{"formula": "CaHgSn2P2", "sg": "P-3m1, no. 164", "xc": "r²SCAN", "enthalpy of formation [eV/atom]": -0.46}
{"formula": "LiNb6In2B3Bi2", "sg": "P-3m1, no. 164", "xc": "r²SCAN", "enthalpy of formation [eV/atom]": -0.40}
{"formula": "Sm3Sc(HO2)(SeO4)4(OH)3·4H2O", "sg": "P1", "xc": "r2SCAN+rVV10", "enthalpy of formation [eV/atom]": -1.58}
{"formula": "Sr4Mg2Sb2S3", "sg": "P-3m1", "xc": "r2SCAN+rVV10", "enthalpy of formation [eV/atom]": -1.74}
{"formula": "Zr3H5", "sg": "C2/m, no. 12", "xc": "r²SCAN", "enthalpy of formation [eV/atom]": -0.59}
{"formula": "Ni12Si3As", "sg": "Im-3m, no. 229", "xc": "r²SCAN", "enthalpy of formation [eV/atom]": -0.36}
{"formula": "Cu2RhSiTe4", "sg": "I-42m, no. 121", "xc": "HSE", "enthalpy of formation [eV/atom]": -0.15}
{"formula": "Ba2Al3O6", "sg": "I-43m, no. 217", "xc": "r²SCAN", "enthalpy of formation [eV/atom]": -3.19}
{"formula": "ZrMo4C4", "sg": "C2/m, no. 12", "xc": "PBE0", "enthalpy of formation [eV/atom]": -0.20}
{"formula": "Ni2CuAl", "sg": "P4/mmm, no. 123", "experiment": "Ni2CuAl (alloy, Pm-3m): formation enthalpy -155.6 kJ/mol (high-temperature direct reaction calorimetry)", "xc": "r²SCAN", "enthalpy of formation [eV/atom]": -0.38}
{"formula": "BeNb4S4", "sg": "I4/mcm, no. 140", "case": "spin-restricted", "xc": "r²SCAN", "enthalpy of formation [eV/atom]": -0.93}
{"formula": "dithallium oxide (Tl2O)", "sg": "P6_3/mmc, no. 194", "experiment": "Tl2O (R-3m): formation enthalpy -43.18 kcal/mol (298 K)", "xc": "r2SCAN+rVV10", "enthalpy of formation [eV/atom]": -0.65}
{"formula": "SrNbO3", "sg": "P21/c", "xc": "r²SCAN", "enthalpy of formation [eV/atom]": -2.94}
{"formula": "W9PoO30", "sg": "P1, no. 1", "xc": "r2SCAN+U", "enthalpy of formation [eV/atom]": -2.03}
{"formula": "Er2Pt2O7", "sg": "Fd-3m, no. 227", "xc": "r²SCAN", "enthalpy of formation [eV/atom]": -2.28}
{"formula": "Ta6PdBi", "sg": "Cmcm, no. 63", "xc": "GGA-PBEsol", "enthalpy of formation [eV/atom]": -0.02}
{"formula": "Y8Ru3Pd21", "sg": "Fm-3m", "xc": "r²SCAN", "enthalpy of formation [eV/atom]": -0.73}
{"formula": "Na6WN4", "sg": "P6_3mc, no. 186", "xc": "r2SCANh", "enthalpy of formation [eV/atom]": -0.43}
{"formula": "Ti2Re", "sg": "P-3m1", "xc": "r²SCAN", "enthalpy of formation [eV/atom]": -0.34}
{"formula": "Ti2Mo3Al", "sg": "P-3m1, no. 164", "xc": "r²SCAN", "enthalpy of formation [eV/atom]": -0.02}
{"formula": "Ag8PbMg25In6Te40", "sg": "P-4", "xc": "r2SCAN+rVV10", "enthalpy of formation [eV/atom]": -0.72}
{"formula": "Mn2FeNiB4", "sg": "P-1, no. 2", "xc": "r²SCAN", "enthalpy of formation [eV/atom]": -0.34}
{"formula": "TlAsS3", "sg": "Immm, no. 71", "xc": "r2SCAN+rVV10", "enthalpy of formation [eV/atom]": -0.19}
{"formula": "Sc3Zr4MoN8", "sg": "I4/mmm, no. 139", "xc": "r²SCAN", "enthalpy of formation [eV/atom]": -1.87}